We ran r²SCAN+rVV10 on the (110) face of NiVO₄ in C2/c, No. 15 (13.6 Å thick layer) (remark: doubtful: the run may have ended in a false, metastable or unconverged electronic or spin state) and found that its calculated band gap is 0.0 eV.

We ran r²SCAN+D3(BJ)+SOC on Mg₅YAg₆ in P2/m, No. 10 and found that its calculated band gap is 0.0 eV.

We ran HISS on the (001) surface of IrCo in I41/amd (3.7 Å film) and found that its calculated band gap is 0.0 eV.

When Ta₄VMo in P4/mmm, No. 123 is calculated with HSE, the calculated band gap is 0.0 eV.

When the (001) face of FePdSb₄ in P2₁/c, No. 14 (12.8 Å thick layer) is calculated with optB88-vdW, the calculated band gap is 0.0 eV.

We ran v2-sregTM on a (10-10) film of Ca3IrAl3Si2 (about 12 Å thick (on the ordered crystal's own axes)) and found that its calculated band gap is 0.0 eV.

When PdPtAg₇ in P6̄, No. 174 is calculated with vdW-DF3-opt1, the calculated band gap is 0.0 eV.

When RbAlF₂Cl₂ in P4/mmm, No. 123 is calculated with r²SCAN+rVV10, the calculated band gap is 5.8 eV.

We ran HSE on the (110) face of BaSrPdAg in F4̄3m, No. 216 (16.2 Å thick layer) and found that its calculated band gap is 0.0 eV.

We ran HSE on the (101̄0) face of BaRh₂In in P6₃/mmc, No. 194 (12.0 Å thick layer) and found that its calculated band gap is 0.0 eV.

When the (010) surface of Ta5Mo in Cmmm (13.8 Å film) is calculated with r²SCAN, the calculated band gap is 0.0 eV.

We ran r²SCAN+D3(BJ) on Mo₂S₃Se in Pmc2₁, No. 26 and found that its calculated band gap is 0.9 eV. In the lab, Mo2S3Se (alloy, P63/mmc) shows an optical gap of 1.79 eV (1 layer, photoluminescence).

When the (110) face of Pt₃S₂Se₂Te₂ in C2/m, No. 12 (11.0 Å thick layer) is calculated with BEEF-vdW, the calculated band gap is 0.0 eV.

When the (100) face of BaCaCdPAs in Cmc2₁, No. 36 (8.7 Å thick layer) is calculated with HSE12s, the calculated band gap is 1.2 eV.

We ran r²SCAN on Sr₄Ni₄Sn₂Si₅Ge in Cm, No. 8 and found that its calculated band gap is 0.0 eV.

When Ca₄InSb in P4/mmm, No. 123 is calculated with HSE, the calculated band gap is 0.0 eV.

When Ag₅In₂Sn₂ in P1̄, No. 2 is calculated with GGA-PBEsol, the calculated band gap is 0.0 eV.

When the (110) face of zinc-blende BePo (8.2 Å thick layer) is calculated with r²SCAN, the calculated band gap is 1.9 eV.

When the (112̄0) face of YNi₂Cu in R3̄m, No. 166 (8.1 Å thick layer) is calculated with r²SCAN, the calculated band gap is 0.0 eV.

We ran HSE on the (001) face of ScZrCoSi₂ in C2/m, No. 12 (8.2 Å thick layer) and found that its calculated band gap is 0.0 eV.

We ran HSE on LaCoIrGe₂ in I4̄m2, No. 119 and found that its calculated band gap is 0.0 eV.

We ran HSE on the (11-20) surface of Sr2SbBr in R-3m (7.1 Å film) and found that its calculated band gap is 0.9 eV.

We ran PBEsol+DMFT on Mn3FeNi2 in P4/mmm and found that its calculated band gap is 0.0 eV.

When CoIn6Bi2 in P-62m is calculated with HSE, the calculated band gap is 0.0 eV.

We ran HSE on TiVO₄ in P2₁2₁2₁, No. 19 and found that its calculated band gap is 2.2 eV.

When the (010) face of Ag₂CdSiSSe₃ in Cm, No. 8 (8.2 Å thick layer) is calculated with HSE, the calculated band gap is 2.1 eV.

When Na3Sr3AsSb2 in P-62m is calculated with WC, the calculated band gap is 0.9 eV.

When the (101) face of LuAg₄ in I4/m, No. 87 (10.5 Å thick layer) is calculated with HSE, the calculated band gap is 0.0 eV.

When a (110) thin film of Co₂ZnSi (thickness ≈ 11 Å, indices referred to the ordered cell) is calculated with HSEsol, the calculated band gap is 0.0 eV.

We ran HSE on Ti4CP2N in P-3m1 and found that its calculated band gap is 0.0 eV.

When the (112̄0) face of Pd₂CuAl₃ in P3̄m1, No. 164 (4.3 Å thick layer) is calculated with LDA, the calculated band gap is 0.0 eV.

We ran r²SCAN on Fr₂Ag₄Cu₂TeS₃ in Cm, No. 8 and found that its calculated band gap is 2.0 eV.